First-principles data

Calculations on wurtzite SiGe in P63mc (-1.6% biaxial strain in the (0001) plane) with GFN1-xTB (tight binding) (remark: without LO-TO splitting) yield a highest-frequency Γ mode without LO–TO splitting of 350 1/cm. When Si0.5Ge0.5 (diamond-type random alloy, Fd-3m) is measured, the highest zone-centre phonon is 490 cm⁻¹ (film, 300 K, Raman scattering). With DFT (PBEsol), we obtain for Mg3Pt3As4 in P-43m (remark: without LO-TO splitting) a highest-frequency Γ mode without LO–TO splitting of 266 1/cm. Calculations on ordered InGa0.5Al0.5S3 in P-6m2 (at 2 GPa) with DFT (PBEsol) (remark: without LO-TO splitting) yield a highest-frequency Γ mode without LO–TO splitting of 460 1/cm. With MACE-MPA-0 (machine-learned potential), we obtain for Ge2BiSb3Te8 in Cm (remark: without LO-TO splitting) a highest-frequency Γ mode without LO–TO splitting of 165 1/cm. With PBE+D3(BJ), we obtain for Janus SnSSe (-0.75% biaxial strain in the (0001) plane) (remark: without LO-TO splitting) a highest-frequency Γ mode without LO–TO splitting of 312 1/cm. Calculations on a two-dimensional structure of WSeTe (+2% biaxial strain in its plane) with CHGNet 0.3.0 (machine-learned potential) (remark: without LO-TO splitting) yield a highest-frequency Γ mode without LO–TO splitting of 221 1/cm. With DFT (PBEsol), we obtain for Co2P in Fm-3m (remark: without LO-TO splitting) a highest-frequency Γ mode without LO–TO splitting of 421 1/cm. With DFT (PBE), we obtain for Ba2ZrPbO6 in Fm-3m (on the lattice of Ba2ZrTiO6) (remark: without LO-TO splitting) a highest-frequency Γ mode without LO–TO splitting of 845 1/cm. With DFT (PBEsol), we obtain for WRu in P4/mmm (remark: without LO-TO splitting) a highest-frequency Γ mode without LO–TO splitting of 214 1/cm. Calculations on La3CoAl2O9 in P4/mmm with MACE-MPA-0 (machine-learned potential) (remark: without LO-TO splitting) yield a highest-frequency Γ mode without LO–TO splitting of 633 1/cm. Calculations on Mg2InVO6 in Cc with PET-OMAD-S (machine-learned potential) (remark: without LO-TO splitting) yield a highest-frequency Γ mode without LO–TO splitting of 821 1/cm. Calculations on wurtzite MgTe in P63mc (+0.75% biaxial strain in the (0001) plane) with MACE-MPA-0+D3(BJ) (machine-learned potential) (remark: without LO-TO splitting) yield a highest-frequency Γ mode without LO–TO splitting of 250 1/cm. Calculations on Ti2V2CN in C2/m with PET-OMAD-S (machine-learned potential) (remark: without LO-TO splitting) yield a highest-frequency Γ mode without LO–TO splitting of 794 1/cm. Calculations on antiperovskite Sc3InN in Pm-3m with PET-OMat-S (machine-learned potential) (remark: without LO-TO splitting) yield a highest-frequency Γ mode without LO–TO splitting of 466 1/cm. Calculations on ordered Hf0.5Zr0.5O2 in P-4m2 (+2.4% uniaxial strain along [001]) with DFT (PBEsol) (remark: without LO-TO splitting) yield a highest-frequency Γ mode without LO–TO splitting of 660 1/cm. With MACE-MPA-0 (machine-learned potential), we obtain for Ti2MoFe in P2/m (remark: without LO-TO splitting) a highest-frequency Γ mode without LO–TO splitting of 287 1/cm. With r2SCAN meta-GGA, we obtain for Ba2ScTaO6 in P4/mmm (-3.6% biaxial strain in the (001) plane) (remark: without LO-TO splitting) a highest-frequency Γ mode without LO–TO splitting of 705 1/cm. With SevenNet-l3i5 (machine-learned potential), we obtain for ordered InGa0.5Al0.5O3 in R3 (remark: without LO-TO splitting) a highest-frequency Γ mode without LO–TO splitting of 635 1/cm. Calculations on ordered Cs0.5Rb0.5I in P-3m1 with DFT (PBEsol) (remark: without LO-TO splitting) yield a highest-frequency Γ mode without LO–TO splitting of 82 1/cm. Calculations on GaAl2B3N6 in P3m1 (+4.5% shear strain between [11-20] and [1-100]) with r2SCAN meta-GGA (remark: without LO-TO splitting) yield a highest-frequency Γ mode without LO–TO splitting of 1234 1/cm. Calculations on Hf2SnO6 in P-3m1 (at 10 GPa) with PET-MAD-S 1.6+D3(BJ) (machine-learned potential) (remark: without LO-TO splitting) yield a highest-frequency Γ mode without LO–TO splitting of 628 1/cm. With DFT (PBEsol), we obtain for ordered BaZr0.5Ti0.5O3 in Fm-3m (remark: without LO-TO splitting) a highest-frequency Γ mode without LO–TO splitting of 771 1/cm. With CHGNet 0.3.0 (machine-learned potential), we obtain for rocksalt LaTe in Fm-3m (remark: without LO-TO splitting) a highest-frequency Γ mode without LO–TO splitting of 98 1/cm. With DFT-LDA, we obtain for AlB2-type NbB2 in P6/mmm (remark: without LO-TO splitting) a highest-frequency Γ mode without LO–TO splitting of 813 1/cm.